We ran GGA-PBEsol on monoclinic Cu4PbS4Se2Si in Cm, monoclinic and found that its volume is 19.8 Å³ per atom.
We ran GGA-PBEsol on orthorhombic C2HfN5Nb6 in Imm2, orthorhombic (at 16 GPa) and found that its volume is 10.3 Å³ per atom.
We ran r²SCAN on W2C in P-31m (-0.8% uniaxial strain along [0001]) and found that its lattice constant a is 5.251 Å, its lattice constant c is 4.710 Å, its density is 16.82 g/cm³, its mean distance to the nearest neighbour is 2.103 Å, its shortest distance from W to its first shell of neighbours is 2.098 Å and its longest distance from W to its first shell of neighbours is 2.118 Å. Measurements on unstrained W2C (hexagonal (L'3), P63/mmc) find a density of 17.34 g/cm³ (X-ray density). Measurements on unstrained W2C (ε-Fe2N type, P-31m) find a = 5.185, c = 4.723 Å (powder, sintered at 1920 K, composition about WC0.43-0.45, neutron diffraction).
When monoclinic HfN4VZr2 in Cm, monoclinic (+1.5% uniaxial strain along [100], other dimensions held) is calculated with HSE, the density of states within about 0.4 eV of the Fermi level is 0.187 states/eV per atom and the largest spin moment on one atom is 1.925 μB.
We ran RPA@r²SCAN on Y2HfN2S2 in I4/mmm (remark: doubtful: it includes the strain energy of another functional's geometry) and found that its formation energy is -2.01 eV per atom.
When trigonal ytterbium oxyselenide in P-3m1, trigonal (at 3 GPa) is calculated with GGA-PBEsol, the elastic Debye temperature is 375.1 K.
We ran HSE on tetragonal AuHf2Ni2 in P4/mbm, tetragonal (-2% biaxial strain in the (100) plane) and found that its computed band gap is 0.00 eV.
When cubic GeIrMoRe in F-43m, cubic (on the lattice of MoMnIrGe) is calculated with PET-OMat-S (machine-learned potential), the bulk modulus is 336 GPa.
When cubic NbPt2 in Fd-3m, cubic is calculated with HSE12, the volume is 16.2 Å³ per atom. In experiments on NbPt2 (Immm), the volume is 15.60 Å³/atom (diffraction).
When tetragonal cobalt oxyfluoride in P41212, tetragonal (on the lattice of TiOF) is calculated with OFR2, the density of states within about 0.4 eV of the Fermi level is 0.685 states/eV per atom, the spin polarisation near the Fermi level is 12.06 % and the largest spin moment on one atom is 1.773 μB.
When C6H4S4 in P-1 (at 0.5 GPa) is calculated with HSE06+D3(BJ), the computed band gap is 2.54 eV.
We ran HSE12 on tetragonal Fe5InMn2 in I4/mmm, tetragonal (on the lattice of Mn2Fe5Al) (remark: doubtful: the cell isn't fully relaxed) and found that its density of states within about 0.2 eV of the Fermi level is 0.293 states/eV per atom, its spin polarisation near the Fermi level is -21.18 % and its largest spin moment on one atom is 3.858 μB.
When Ag2Sn3Pb in Pn-3m is calculated with r²SCAN, the volume is 26.2 Å³ per atom.
We ran LC-ωPBE on LaAlP2O6 in R-3m and found that its computed band gap is 9.60 eV.
We ran rVV10 on W2TiTe6 in P-6m2 and found that its density of states within about 0.2 eV of the Fermi level is 0.254 states/eV per atom.
When tetragonal HfZnZr4 in P4/mmm, tetragonal (-1.5% biaxial strain in the (100) plane) is calculated with PET-OMat-S (machine-learned potential), the energy relative to the unstrained cell is 4.558 meV/atom and the mean in-plane stress, positive in tension is -2.232 GPa.
When trigonal C6Si2Ta3Ti in P3m1, trigonal is calculated with MACE-MPA-0 (machine-learned potential), the lowest optical phonon at the zone centre (negative if imaginary) is 40.16 cm⁻¹.
When monoclinic Hf4N4VZr in Cm, monoclinic is calculated with GGA-PBEsol, the volume is 13.1 Å³ per atom.
We ran r²SCAN on orthorhombic B4Hf3 in Immm, orthorhombic (at 15 GPa) and found that its volume is 10.9 Å³ per atom.
When monoclinic MoPtTe6V in Cm, monoclinic is calculated with HSE, the computed band gap is 0.00 eV.
When monoclinic NbS3Te3W2 in Cm, monoclinic (-1.2% biaxial strain in the (100) plane) is calculated with r²SCAN+D3(BJ), the lattice constant a is 13.61 Å, the lattice constant b is 3.375 Å, the lattice constant c is 10.33 Å, the density is 7.770 g/cm³, the mean distance to the nearest neighbour is 2.503 Å and the shortest distance from S to its first shell of neighbours is 2.379 Å.
We ran MACE-MPA-0 (machine-learned potential) on orthorhombic Al6Co2Nb in Fmmm, orthorhombic (remark: without LO-TO splitting) and found that its highest zone-center phonon frequency is 397 cm⁻¹.
When NiW3 in Fm-3m is calculated with PET-OMat-S (machine-learned potential), the lowest optical phonon at the zone centre (negative if imaginary) is 117.0 cm⁻¹.
When tetragonal CaIn2Ir2 in I4/mmm, tetragonal (+2% uniaxial strain along [001]) is calculated with SevenNet-0 (machine-learned potential), the volume is 22.2 Å³ per atom.